DFT results

Q: What does r²SCAN give for zinc-blende ZnS (uniaxial ε_[110] = +2%, ε_⊥ = 0)?
A: The electron effective mass is 0.19 mₑ.
Experimentally, unstrained ZnS (zincblende, F-43m) has an electron mass of 0.3 m_e (298 K).

Task: estimate the GGA-PBEsol result for hcp magnesium (biaxially strained by +0.5% in the (0001) plane).
Answer: ρλ figure of merit for c-axis transport 8.991 10⁻¹⁶ Ω m², E_strain 0.348 meV/atom and ⟨σ_∥⟩ (tension positive) 0.403 GPa

Task: estimate the r²SCAN result for Ta2WCN2 (space group P3m1).
Answer: formation energy per atom -0.90 eV/atom

Q: What does mBJ give for cubic boron nitride (uniaxially strained by +1.5% along [110])?
A: The calculated E_g^dir is 10.04 eV.
When BN (hexagonal (h-BN), P63/mmc) is measured, the smallest direct gap is 6.45 eV (film, doped, 300 K, photocurrent excitation spectroscopy).

Task: estimate the rigid-ion Morse (force field) result for rutile germania (space group P4_2/mnm) (under an applied pressure of 12 GPa).
Answer: atomic volume 9.0 Å^3/atom
Experimentally, GeO2 (P42/mnm) at ambient pressure has a volume of 9.26 Å³/atom (diffraction).

Task: estimate the GGA-PBEsol result for trigonal RhRu (space group P-3m1) (remark: without LO-TO splitting).
Answer: highest phonon wavenumber at q = 0 (without LO–TO splitting) 275 cm⁻¹

Q: What does RPBE give for cubic antiperovskite Ca3NSb (uniaxially strained by -1.6% along [001])?
A: The directionally averaged hole effective mass (harmonic mean) is 0.176 mₑ, the E_strain is 2.118 meV/atom and the uniaxial stress (tension positive) is -1.832 GPa.

Task: estimate the PET-OMAD-S (machine-learned potential) result for cubic ordered ScSe0.75S0.25 (space group Pm-3m).
Answer: speed of sound (shear waves, polycrystal) 3.020 km/s and Debye temperature from elastic constants 375.8 K

Q: What does GW (G0W0 from PBE) give for hexagonal diamond silicon (biaxially strained by +2% in the (0001) plane)?
A: The calculated E_g^dir is 1.272 eV.
When unstrained Si (diamond, Fd-3m) is measured, the smallest direct gap is 3.4 eV (approximate).

Q: What does AM05 give for hexagonal tungsten carbide?
A: The DOS within ~0.2 eV of E_F is 0.146 states/eV per atom.

Q: What does PBE+D3 give for rock-salt sodium fluoride (space group Fm-3m) (uniaxially strained by -2% along [110])?
A: The electron effective mass is 0.56 mₑ.

Task: estimate the LAK result for W (space group Im-3m).
Answer: calculated E_gap 0.00 eV
Measurements on W (Im-3m) find a band gap of 0 eV (a metal, no gap).

Q: What does LDA give for rock-salt LaSb (space group Fm-3m) (-3% biaxial strain in the (001) plane) (remark: doubtful)?
A: The DOS within ~0.2 eV of E_F is 0.178 states/eV per atom.

Task: estimate the GGA-PBEsol result for WMoCSi (space group P3m1).
Answer: unit-cell parameter a 2.961 Å, lattice constant c 6.502 Å, mass density 10.76 g/cm^3 and mean nearest-neighbor separation 2.277 Å

Q: What does GGA-PBE give for nickeline (NiAs) (space group P63/mmc)?
A: The DOS within ~0.2 eV of E_F is 0.591 states/eV per atom and the average v_F is 5.571 10⁵ m/s.

Q: What does r²SCAN give for cubic SnCuAg (space group F-43m)?
A: The resistivity ρ at 300 K is 6.1 μΩ·cm.

Task: estimate the GGA-PBEsol result for rhombohedral GaBP2 (space group R3m) (strained +5.4% in shear between [0001] and [1-100]).
Answer: mean nearest-neighbor separation 2.062 Å, shortest Ga nearest-neighbour distance 2.239 Å and d_max from Ga to its first coordination shell 2.334 Å

Q: What does LDA give for rock-salt yttrium arsenide (space group Fm-3m)?
A: The atomic volume is 23.1 Å^3/atom.
In the lab, it shows a volume of 24.21 Å³/atom (diffraction).

Q: What does PET-OMAD-S (machine-learned potential) give for CaF2-type platinum dialuminide (biaxially strained by +1.5% in the (110) plane) (remark: without LO-TO splitting)?
A: The highest phonon wavenumber at q = 0 (without LO–TO splitting) is 291 cm⁻¹.

Q: What does LDA give for white tin (tin) (under an applied pressure of 1 GPa)?
A: The DOS within ~0.2 eV of E_F is 0.452 states/eV per atom, the average v_F is 13.23 10⁵ m/s, the unscreened plasma energy averaged over polarisation directions is 9.332 eV, the Drude plasma frequency for light polarized in the basal plane is 9.617 eV, the ω_p ∥ c is 8.736 eV and the bulk resistivity × MFP, directional mean is 8.160 10⁻¹⁶ Ω m².

Task: estimate the LDA result for tetragonal ordered Ga0.5Al0.5P (space group P-4m2) (+3.6% (110) biaxial strain, out-of-plane dimension fixed).
Answer: directionally averaged hole effective mass (harmonic mean) 0.239 mₑ, E_strain 29.71 meV/atom and ⟨σ_∥⟩ (tension positive) 6.256 GPa

Task: estimate the GFN1-xTB (tight binding) result for B3 aluminum phosphide (biaxially strained by -1.6% in the (110) plane).
Answer: E_strain 4.960 meV/atom and ⟨σ_∥⟩ (tension positive) -2.360 GPa

Task: estimate the GGA-PBEsol result for tetragonal PdVSi (space group P4/nmm).
Answer: lowest ω_opt(Γ) (< 0 if imaginary) 128.5 cm⁻¹

Task: estimate the PBE+D3 result for zinc-blende indium phosphide (space group F-43m) (uniaxially strained by +1.2% along [110]).
Answer: electron effective mass 0.05 mₑ
Measurements on unstrained InP (F-43m) find an electron mass of 0.078 m_e (298 K).